Calculated properties

When hexagonal OZr (space group P-62m) (uniaxially strained by +1.6% along [1-100]) is calculated with PET-MAD-S 1.6 (machine-learned potential), the lowest optical phonon at the zone centre (negative if imaginary) is 197.0 cm⁻¹.
When AsCs2Li4Sb (space group Pmm2) is calculated with HSE06, the calculated band gap is 1.4 eV.
When Cd3Hg4Se2Te5 (space group R3m) is calculated with GGA-PBEsol, the elastic constant C44 is 12.18 GPa, the Poisson's ratio (Hill average) is 0.356, the longitudinal speed of sound in a polycrystal is 2.975 km/s, the transverse speed of sound in a polycrystal is 1.405 km/s and the elastic Debye temperature is 147.3 K.
When Cs2I4Te (space group I4/mmm) is calculated with HISS, the elastic Debye temperature is 87.52 K.
When ScTl2InCl6 (space group R3) (+3% uniaxial strain along [1-100]) is calculated with MACE-MPA-0 (machine-learned potential), the energy relative to the unstrained cell is 1.090 meV/atom and the uniaxial stress, positive in tension is 0.337 GPa.
We ran r²SCAN on AsKNa2O4 (space group I-42m) and found that its volume is 15 Å³ per atom.
When YCuOS (space group P4/nmm) (at 5 GPa) is calculated with WC, the volume is 14 Å³ per atom.
When MgO2 (space group Pa-3) (-1% biaxial strain parallel to (001)) is calculated with TASK, the calculated smallest direct gap is 5.364 eV. In experiments on MgO2 (Pa-3), the optical gap is 4.41 eV (nanostructure, UV-Vis absorption).
We ran SCAN+rVV10 on TaWS3Se (space group P3m1) and found that its density of states within about 0.2 eV of the Fermi level is 0.407 states/eV per atom.
We ran TASK on BaSrAl4S4Se4 (space group C222) (at 6 GPa) and found that its calculated smallest direct gap is 4.942 eV.
We ran LDA on CuGaRhTi (space group F-43m) and found that its density of states within about 0.2 eV of the Fermi level is 0.815 states/eV per atom and its mean Fermi velocity is 2.801 10⁵ m/s.
When BNaO4Ti (space group I-4) is calculated with LDA+U (remark: doubtful), the hole mass (harmonic mean over directions) is 3.479 m_e.
We ran HSE06 on Hg3S2Te (space group C2) (with the lattice vectors of Cd3TeS2) and found that its calculated smallest direct gap is 1.455 eV.
When Ca4CdMgPd4 (space group C2/m) is calculated with PET-OMAD-S (machine-learned potential), the transverse speed of sound in a polycrystal is 2.183 km/s and the elastic Debye temperature is 259.4 K.
We ran r²SCAN on orthorhombic CaO3Zr and found that its lowest optical phonon at the zone centre (negative if imaginary) is 91.45 cm⁻¹, its mean electronic relative permittivity is 4.264 and its long-wavelength refractive index (mean over directions) is 2.065. When it is measured, the refractive index is 2.06 (orthorhombic perovskite, at 589 nm, greatest principal value).
When CrGa2S4 (space group P-3m1) (-1.5% biaxial strain in the (0001) plane) is calculated with r2SCAN+rVV10, the strain normal to the (0001) plane is 0.915 %.